First-principles data

* Ga2InSc2N5 (Imm2): DFT-LDA formation energy -1.24 eV/atom
* 2H-CuScO2 (P63/mmc): rigid-ion Morse (force field) volume 12.7 Å³/atom; vs observed: volume = 12.77 Å³/atom (100 K, diffraction)
* MgZnSe2 (P3m1), (11-20) surface, 6.1 Å film: DFT (PBEsol) calculated smallest direct gap 2.492 eV
* ZrSiC2 (P63mc), (11-20) surface, 5.0 Å thin film: DFT (PBEsol) surface energy 1.76 J/m2
* MnFe2Ni3 (Pmmm): MEAM (force field) shear modulus (Hill average) 56.17 GPa, Young's modulus (Hill average) 152.2 GPa
* NiO (Fm-3m), aluminum at the nickel position, dopant: Al, 25%: DFT-LDA (remark: not the ground state; doubtful) net spin moment of the cell 0.000 μB, largest spin moment on one atom 0.000 μB
* Li2Cs2BrCl3 (P-4m2): revPBE+D3(BJ) (remark: doubtful) hole mass (harmonic mean over directions) 1.047 m_e
* CaSn3Se4 (Pm-3m): vdW-DF-C09 calculated band gap 0.00 eV
* InMg5 (P-62m), neutral magnesium vacancy (next to 2 In and 10 Mg), 36-atom host supercell, Mg-rich regime: PET-MAD-S 1.6 (machine-learned potential) formation energy 0.77 eV
* MoSeS, two-dimensional structure: HSE06 hybrid DFT ionization energy 5.96 eV
* TaWN2 (P-6m2), neutral nitrogen vacancy, 36 atoms/cell: DFT (PBE) density of states within about 0.4 eV of the Fermi level 0.313 states/eV per atom
* Co2Ir (Immm): SevenNet-l3i5 (machine-learned potential) volume 12.0 Å³/atom